{"formula": "HfZrN2", "sg": "C2/m", "xc": "PBE", "lattice constant a [Å]": 10.71, "lattice constant b [Å]": 3.232, "lattice constant c [Å]": 5.607, "density [g/cm³]": 10.35, "mean distance to the nearest neighbour [Å]": 2.271, "β of the conventional cell [°]": 100.1}
{"formula": "ordered GaTe₀.₅Se₀.₅", "case": "atomically thin sheet, bilayer, one layer rotated by 180°, Te at the hollow site", "xc": "PBE+D3(BJ)", "lattice constant a [Å]": 3.938, "mean distance to the nearest neighbour [Å]": 2.518, "height between the outermost atoms [Å]": 12.95, "spacing of the two layers' centres [Å]": 8.044}
{"formula": "H-phase Ti₂AlN", "xc": "PBE", "lattice constant a [Å]": 2.995, "lattice constant c [Å]": 13.64, "density [g/cm³]": 4.285, "mean distance to the nearest neighbour [Å]": 2.272, "mean distance from N to its 6 nearest neighbours [Å]": 2.085, "measured": "a = 2.991, c = 13.619 Å (H phase), density 4.3 g/cm³ (hexagonal H phase, calculated from lattice parameters)"}
{"formula": "ordered NiS₀.₅Se₀.₅", "sg": "P6̄m2", "xc": "PBE", "lattice constant a [Å]": 3.570, "lattice constant c [Å]": 5.241, "density [g/cm³]": 6.559, "mean distance to the nearest neighbour [Å]": 2.428, "mean distance from Ni to its 8 nearest neighbours [Å]": 2.487}
{"formula": "ZrSeTe", "case": "sheet", "xc": "PBE+D3(BJ)", "lattice constant a [Å]": 3.758, "mean distance to the nearest neighbour [Å]": 2.765, "height between the outermost atoms [Å]": 3.547}
{"formula": "ordered AlAs₀.₅Sb₀.₅", "sg": "R3m", "xc": "LDA", "lattice constant a [Å]": 4.162, "lattice constant c [Å]": 20.44, "density [g/cm³]": 4.072, "mean distance to the nearest neighbour [Å]": 2.502, "mean distance from Sb to its 4 nearest neighbours [Å]": 2.609}
{"formula": "cubic BaTiO3", "sg": "Pm-3m", "xc": "PBEsol", "lattice constant a [Å]": 3.984, "density [g/cm³]": 6.122, "mean distance to the nearest neighbour [Å]": 2.157, "mean distance from Ba to its 12 nearest neighbours [Å]": 2.817, "measured": "a = 4 Å (cubic perovskite), density 6.02 g/cm³ (cubic)"}
{"formula": "InGaS2", "case": "sheet, two layers, parallel, S over In", "xc": "PBE+D3(BJ)", "lattice constant a [Å]": 3.727, "mean distance to the nearest neighbour [Å]": 2.447, "height between the outermost atoms [Å]": 12.85, "spacing of the two layers' centres [Å]": 7.902}
{"formula": "Hf₂ZrCN₂", "sg": "P3m1", "xc": "PBEsol", "lattice constant a [Å]": 3.223, "lattice constant c [Å]": 7.883, "density [g/cm³]": 11.43, "mean distance to the nearest neighbour [Å]": 2.249, "mean distance from N to its 6 nearest neighbours [Å]": 2.283}
{"formula": "HfSTe", "case": "atomically thin sheet", "xc": "PBE+D3(BJ)", "lattice constant a [Å]": 3.756, "mean distance to the nearest neighbour [Å]": 2.651, "height between the outermost atoms [Å]": 3.218}
{"formula": "Bi2Te3", "case": "sheet, two layers, turned 180°, Te over a deeper Te", "xc": "PBE+D3(BJ)", "lattice constant a [Å]": 4.343, "mean distance to the nearest neighbour [Å]": 3.091, "height between the outermost atoms [Å]": 17.93, "spacing of the two layers' centres [Å]": 10.36}
{"formula": "CeCuZnP₂", "sg": "P3m1", "xc": "PBE", "lattice constant a [Å]": 4.017, "lattice constant c [Å]": 6.683, "density [g/cm³]": 5.885, "mean distance to the nearest neighbour [Å]": 2.508, "mean distance from Ce to its 12 nearest neighbours [Å]": 3.140}
{"formula": "CdF₂", "case": "atomically thin sheet, two monolayers stacked with a 180° twist, fluorine above cadmium", "xc": "PBE+D3(BJ)", "lattice constant a [Å]": 3.579, "mean distance to the nearest neighbour [Å]": 2.283, "height between the outermost atoms [Å]": 5.830, "spacing of the two layers' centres [Å]": 3.870}
{"formula": "YAuGe", "sg": "P6₃mc", "xc": "r2SCAN", "lattice constant a [Å]": 4.420, "lattice constant c [Å]": 7.415, "density [g/cm³]": 9.491, "mean distance to the nearest neighbour [Å]": 2.735, "mean distance from Ge to its 10 nearest neighbours [Å]": 2.997, "measured": "a = 4.41, c = 7.309 Å (diffraction)"}
{"formula": "MoTe₂", "case": "atomically thin sheet, bilayer, parallel stacking, Te over Te", "xc": "PBE+D3(BJ)", "lattice constant a [Å]": 3.498, "mean distance to the nearest neighbour [Å]": 2.718, "height between the outermost atoms [Å]": 11.27, "spacing of the two layers' centres [Å]": 7.635}
{"formula": "InS", "case": "atomically thin sheet, bilayer, 0° twist, S at the hollow site", "xc": "PBE+D3(BJ)", "lattice constant a [Å]": 3.864, "mean distance to the nearest neighbour [Å]": 2.530, "height between the outermost atoms [Å]": 13.23, "spacing of the two layers' centres [Å]": 8.054}